DFT results

cubic Pt₃Gd(111) slab (No. 221), 9.4 Å thick layer by DFT (PBEsol) => surface energy γ 1.75 J/m^2
WZrSe4, sheet by DFT (PBEsol) => work function φ 5.55 eV
LaBC (I4mm), (100) surface, 9.9 Å film by DFT (PBEsol) => EA 1.90 eV
NaCl-type tin monophosphide, Hᵢ⁰, 32-atom simulation cell, with respect to the elemental phases by DFT (PBE) (remark: doubtful) => formation energy 0.79 eV
monoclinic MoWS₂Se₂ (No. 6), nanosheet, 2-layer-thick film by PBE0@PBE => computed E_gap 2.18 eV; vs lab value: MoWS2Se2 (alloy, P63/mmc): optical gap = 1.74 eV (nanostructure, UV-Vis absorbance)
monoclinic LaCI (No. 12) by PBE+D3 (remark: doubtful: it includes the strain energy of another functional's geometry) => E_f -1.06 eV/atom
monoclinic ZnMg₃O₄(010) slab (No. 12), 6.0 Å thick layer by PET-OMAD-S+D3(BJ) (machine-learned potential) => surface energy γ 2.56 J/m^2
rhombohedral aluminium hydride(112̄0) slab (No. 167), 4.5 Å thick layer by PBE0@PBE => EA 2.62 eV